Computed values

rhombohedral neptunyl(VI) fluoride (NpO$_2$F$_2$) (R$\bar{3}$m), nanosheet, 3L / rVV10+SOC (remark: doubtful: the gap is so narrow that the bands may be crossed or inverted) / calculated band gap: 0.08 eV
Zr2Pd3NiAl2 (P3m1), (11-20) surface, 4.2 Å film / HISS / calculated band gap: 0.00 eV
(010) monoclinic SrScCuTe$_3$ surface (P2$_1$/m), film 4.2 angstroms in thickness / HSEsol (remark: doubtful: it includes the strain energy of another functional's geometry) / surface energy: 0.42 J/m²
(110) tetragonal ordered Zr$_{0.5}$Ti$_{0.5}$Fe surface (P4/mmm), film 4.3 angstroms in thickness / PET-OMat-S (machine-learned potential) / surface energy: 1.82 J/m²
orthorhombic SrRh$_2$Sn$_2$ (Cmme), antimony-on-tin substitution (Sb$_{\mathrm{Sn}}$) (5-fold site), site fraction 1/12 / GGA-PBEsol / density of states within about 0.4 eV of the Fermi level: 0.598 states/eV per atom
TaSe2 (Cmce), sheet, 2 layers / DFT-LDA / density of states within about 0.2 eV of the Fermi level: 0.851 states/eV per atom
monoclinic Sr$_2$PdNiAs$_4$ (Pm), silver-on-palladium substitution (Ag$_{\mathrm{Pd}}$), site fraction 1/4 / HSE (remark: doubtful: the average over energy may be far from the value at the Fermi level itself, and can even change the other way) / density of states within about 0.4 eV of the Fermi level: 0.310 states/eV per atom
hexagonal Hf$_6$HgBi$_2$ (P$\bar{6}$2m) / HISS / density of states within about 0.4 eV of the Fermi level: 0.402 states/eV per atom
trigonal Mo$_3$VSeTe$_7$ (P3m1), bromine-on-tellurium substitution (Br$_{\mathrm{Te}}$) (site 6 of 7), site fraction 1/21 / HSE (remark: doubtful: the moment doesn't fit the electron count, so bands are partly filled on this k-mesh) / calculated gap between filled and empty levels: 0.000 eV / net spin moment of the cell: 2.5 μB / largest spin moment on one atom: 1.272 μB
monoclinic Mo$_2$P$_3$ (C2/m) / GGA-PBEsol / volume: 14.9 Å³ per atom
(11$\bar{2}$0) hexagonal ZnMoN$_2$ surface (P6$_3$mc), film 4.3 angstroms in thickness / PET-OMat-S (machine-learned potential) / surface energy: 1.76 J/m²
tetragonal VPt$_2$Pd (P4/mmm), neutral nitrogen at an interstitial site (N$_{\mathrm{i}}$), 32 atoms per supercell, pure elements as reference / r²SCAN / formation energy: 1.71 eV
(100) monoclinic Ca$_2$AlF$_8$ surface (C2/m), film 8.8 angstroms in thickness / HISS / work function: 9.66 eV
(110) tetragonal Sc$_3$Ru$_2$Al surface (P4/mmm), film 4.6 angstroms in thickness / r²SCAN / surface energy: 1.76 J/m²
tetragonal aluminum antimonide (AlSb) (P4$_2$/mnm), neutral vacancy on the aluminum sublattice (V$_{\mathrm{Al}}$), 32 atoms/cell / mBEEF / calculated widest gap near the Fermi level: 1.032 eV / calculated gap between filled and empty levels: 0.000 eV; vs expt.: undoped AlSb (F-43m): band gap = 1.6 eV
rhombohedral AgP$_2$BiSe$_6$ (R$\bar{3}$), nanosheet, 2L / rev-vdW-DF2 / hole mass (harmonic mean over directions): 1.181 m_e